Calculated properties

SnBaK2O4 (C2/m, no. 12), ε_biax = +3.6% in the (100) plane
functional: PBEsol
cell volume per atom: 18.1 Å³/atom

GdWC2 (Pnma)
functional: PBE+U
lattice constant a: 5.774 angstrom
b: 3.428 angstrom
lattice constant c: 10.85 angstrom

TaHf2AlO8 (I-4, no. 82)
functional: r2SCAN
m_e*: 1.34 m_0

2H-aluminum nitride, ε_biax = +2.4% in the (11-20) plane
functional: PBEsol
remark: without LO-TO splitting
top zone-centre optical mode: 685 cm⁻¹
measured: AlN (F-43m): highest zone-centre phonon = 646 cm⁻¹ (film, infrared spectroscopic ellipsometry)